Simulation summary

| Crystal | Space group | System | experimental value | Functional | Result |
|---|---|---|---|---|---|
| GeSi9 | I-4, no. 82 | - | - | Tersoff (force field) | elastic stiffness constant C44 69.10 GPa; Hill-averaged Poisson ratio 0.267; empirically estimated Vickers hardness 7.960 GPa; longitudinal acoustic velocity (polycrystalline average) 7.885 km s⁻¹; polycrystalline transverse sound velocity 4.447 km s⁻¹; Debye temperature (elastic) 540.2 K |
| WMoO4 | P-6m2, no. 187 | - | - | r²SCAN+rVV10 | calculated minimum direct band gap 1.461 eV |
| B4 zinc(II) oxide | - | +4.5% shear deformation between [11-20] and [0001] | unstrained ZnO (adamantine, P63mc): band gap 3.3 eV (300 K) | GW (G0W0 from PBE) | calculated minimum direct band gap 2.053 eV |
| α-Sn | Fd-3m | - | C11 69 GPa (gray tin, 300 K), C12 29 GPa (diamond), C44 36.2 GPa (inelastic neutron scattering); Sn (I41/amd): Young's modulus 49.9 GPa (cast), Poisson's ratio 0.36; Sn (tetragonal, I41/amd): shear modulus 18 GPa (298 K) | GFN1-xTB (tight binding) | isotropic shear modulus μ (Hill approximation) 17.69 GPa; VRH Young's modulus 48.24 GPa; elastic stiffness constant C11 74.46 GPa; elastic stiffness constant C12 50.86 GPa; elastic stiffness constant C44 23.21 GPa; Hill-averaged Poisson ratio 0.363 |